DFT results

HSE06 run on Ga4B2PSb5 in P3m1, No. 156 finished: computed min. direct gap = 0.303 eV, hole effective mass (harmonic mean over directions) = 0.135 m0
HSE06 run on Hf2RhGa in P4/mmm, No. 123 (remark: doubtful: it includes the strain energy of another functional's geometry) finished: formation energy = -0.64 eV atom⁻¹
PBEsol run on Co2Al3 in I4/mmm finished: magnetic moment per atom = 0.20 Bohr magnetons per atom
PBEsol+D3(BJ) run on beta-GaSe, +2% biaxial strain in the (10-10) plane finished: computed min. direct gap = 0.903 eV [measured: unstrained GaSe (P63/mmc): smallest direct gap 1.97 eV (powder, diffuse reflectance)]
GLLB-SC run on SrO2 in C2/c, No. 15, at 5 GPa finished: computed bandgap energy = 5.81 eV
PBEsol run on Li4OBr2 in I4/mmm, +0.75% uniaxial strain along [110] finished: mean atomic volume = 14.7 Å³ per atom
vdW-DF2 run on IrCoZnGa in F-43m, No. 216 (remark: doubtful: it includes the strain energy of another functional's geometry) finished: formation energy = -0.06 eV atom⁻¹
PBEsol run on Y2Sc2CSb2 in I4/mmm, No. 139 finished: lowest optical-branch frequency at the BZ center (negative for an imaginary mode) = 83.18 cm^-1, ab-plane electron-phonon resistivity at 300 K = 65.59 μΩ cm, phonon contribution to the c-axis resistivity at 300 K = 81.41 μΩ cm, EPC constant λ = 0.469, electron MFP at 300 K = 2.719 nm
PBEsol run on Ta3WNi2 in Fmm2 finished: B0 = 252 GPa
r2SCAN run on BaPb2MgO in P4/mmm, No. 123 finished: lowest optical-branch frequency at the BZ center (negative for an imaginary mode) = -153.3 cm^-1
HSE06+D3(BJ) run on Pt3STe5 in R3, No. 146 finished: mean atomic volume = 22.1 Å³ per atom
HSE06 run on KRbAg2O4 in Amm2 (remark: doubtful: it includes the strain energy of another functional's geometry) finished: mixing enthalpy with respect to Cmcm RbAgO2 and Cmcm KAgO2 = 4.615 meV atom⁻¹
MACE-MPA-0 (machine-learned potential) run on YGa3Al2 in P-3m1, No. 164 finished: lowest optical-branch frequency at the BZ center (negative for an imaginary mode) = 81.40 cm^-1
PBEsol run on LaNaO2 in R-3m, No. 166, on the lattice of LaCuO2 finished: lowest optical-branch frequency at the BZ center (negative for an imaginary mode) = -161.4 cm^-1
r2SCAN run on Pd2PtSn in P4/mmm, No. 123, -3% biaxial strain in the (001) plane finished: unit-cell parameter a = 3.871 angstrom, c = 4.186 angstrom, volumetric mass density = 13.94 g/cm3, average nearest-neighbor distance ⟨dNN⟩ = 2.737 angstrom, smallest first-neighbour distance of palladium = 2.737 angstrom, distance from palladium to the furthest atom in its first coordination sphere = 2.851 angstrom
r2SCAN run on HfMn3P2 in I4mm, No. 107, on the lattice of HfTi3P2 finished: average nearest-neighbor distance ⟨dNN⟩ = 2.569 angstrom, mean first-shell distance at the Mn site = 2.581 angstrom
LDA run on KZn2BS3Cl2 in R32, No. 155 finished: mean atomic volume = 21.6 Å³ per atom
PBEsol run on CaSiN2 in I-42d, No. 122 finished: hole effective mass (harmonic mean over directions) = 1.272 m0, isotropic shear modulus μ (Hill approximation) = 77.70 GPa, Hill Young's modulus EH = 197.3 GPa, second-order elastic constant C11 = 346.6 GPa, second-order elastic constant C12 = 72.26 GPa
PET-OMAD-S (machine-learned potential) run on AuSiAs in R3m, No. 160 finished: lowest optical-branch frequency at the BZ center (negative for an imaginary mode) = 87.55 cm^-1
HSE06 run on Na3Sr3AsSb2 in P-62m, No. 189, at 6 GPa finished: lowest optical-branch frequency at the BZ center (negative for an imaginary mode) = 99.37 cm^-1
PET-OMat-S (machine-learned potential) run on Ta3NbV6Al2 in R3m finished: transverse wave speed cT in a polycrystalline solid = 2.673 km/s, elastic-constant Debye temperature TD = 359.6 K
SevenNet-0 (machine-learned potential) run on open-framework Si (Si24), +2.25% shear strain between [010] and [001] finished: energy difference ΔE with respect to the unstrained lattice = 0.750 meV atom⁻¹, τ_shear = 0.485 GPa
PET-OMat-S (machine-learned potential) run on Cd2SeTe in R-3m finished: mean atomic volume = 26.2 Å³ per atom
PBEsol run on KAlSi in P-6m2, No. 187 (remark: doubtful: the gap is so narrow that the bands may be inverted) finished: electron band mass = 0.30 m0